Simulation summary

BaFe2O4 (#182) by HSE06 => formation enthalpy -2.15 eV atom⁻¹
IrTe2I (#14) by r2SCAN+D4 => density 8.35 g/cc
Na2TlAs (#225) by HSE06 => computed E_g^dir 0.44 eV
CsCdAs (#194) by HSE06 => computed E_g^dir 0.47 eV
AuCl (#67) by r2SCAN+rVV10 => phonon frequency with the largest IR intensity 269 cm-1, IR intensity of the strongest mode 29 km/mol per formula unit, total IR intensity per unit volume 1.32 km/mol per Å³, fraction of the total IR intensity in the strongest line 45 %, maximum zone-center phonon frequency without the nonanalytic correction 322 cm-1
NpRh2Ge2 (#139) by PBE => formation enthalpy -0.55 eV atom⁻¹
La3SnSe3 (#5) by r2SCAN with spin-orbit coupling => E_g (r2SCAN+SOC) 0.18 eV
wurtzite BP (#186) by the RPA on formation and cohesion (on PBEsol's orbitals) => formation energy E_f at the RPA level -0.50 eV atom⁻¹, cohesive energy in the random-phase approximation 4.93 eV atom⁻¹ [experimental value: BP (F-43m): cohesive energy = 5.14 eV per atom (with the zero-point energy taken out); BP (phase not stated): formation enthalpy = -27.6 kcal/mol (298 K, crystalline, fluorine bomb calorimetry)]
CuMnF4 (I4/mcm) by r2SCAN => computed bandgap 1.09 eV
BiO2 (P2/c) by r2SCAN => density 9.17 g/cc, E_compound − E_competing phases 31 meV/atom, cohesive energy (E_coh) 3.72 eV atom⁻¹
CsMgSb (#198) by HSE06 => computed bandgap 1.49 eV
CoInF3 (Pm-3m) by r2SCAN+U (remark: the magnetic order is undecided) => largest local moment 2.65 μ_B, spontaneous magnetization 0.00 T
ThOF2 (#11), element: Th by PBEsol, harmonic => lowest non-acoustic phonon frequency at Γ using the PBEsol functional (negative values denote imaginary modes) 102 cm-1, highest Γ-point phonon frequency without LO-TO splitting (PBEsol) 565 cm-1, PBEsol frequency of the softest cell-doubling mode (negative values denote imaginary modes) 28 cm-1, PBEsol frequency of the most unstable phonon mode (negative, or 0 if no mode is unstable) 0 cm-1, upper edge of the PBEsol phonon spectrum 632 cm-1, average phonon frequency (PBEsol) 270 cm-1
CrNiRh (#74) by r2SCAN => formation enthalpy -0.06 eV atom⁻¹
CaHgO2 (#166) by HSE06 => computed bandgap 3.90 eV
Na3AsF6 (#12) by r2SCAN => magnetic moment per atom 0.00 μB/atom
PaNiPt2 (Cmcm) by r2SCAN => cell volume per atom 16.9 Å³/atom
Y8Th3Co6Cd2 (#8) by PBE => cell volume per atom 24.0 Å³/atom
Na2AgSbBr6 (#12) by HSE06 => computed bandgap 3.16 eV
CsNO2 (Cmcm) by r2SCAN+rVV10 => computed E_g^dir 2.81 eV
Zn7In11Sn7P25 (#1) by r2SCAN => magnetic moment per atom 0.00 μB/atom
Mn2PtBe2 (#139) by r2SCAN+rVV10 => density 9.13 g/cc, E_compound − E_competing phases 156 meV/atom, cohesive energy (E_coh) 4.48 eV atom⁻¹, DOS(E_F) 0.47 per eV per atom
Li2Mg3SnTe2 (P3m1) by r2SCAN => density 3.51 g/cc, E_compound − E_competing phases 31 meV/atom, cohesive energy (E_coh) 2.79 eV atom⁻¹
Ba3Ge15Si8 (R3c) by r2SCAN => cell volume per atom 23.1 Å³/atom
Sb2O3 (#227) by r2SCAN+D4 => magnetic moment per atom 0.00 μB/atom
Ag2PdBr6 (P-31c) by r2SCAN+rVV10 => density 5.70 g/cc, E_compound − E_competing phases 15 meV/atom, cohesive energy (E_coh) 2.54 eV atom⁻¹
RbMn2CuAs2 (#139) by r2SCAN+rVV10 => formation enthalpy -0.41 eV atom⁻¹
CsInBr4 (P4/n) by HSE06 => computed E_g^dir 4.03 eV
CuMnF6 (Imma) by r2SCAN => magnetic moment per atom 0.00 μB/atom
La2InGa2 (Cmmm) by r2SCAN => cell volume per atom 26.5 Å³/atom
Sc2Co3Al (R32) by r2SCAN => density 5.57 g/cc, E_compound − E_competing phases 24 meV/atom, cohesive energy (E_coh) 4.66 eV atom⁻¹, DOS(E_F) 0.67 per eV per atom
TaAs2 (#12) by PBE => bulk modulus K 133 GPa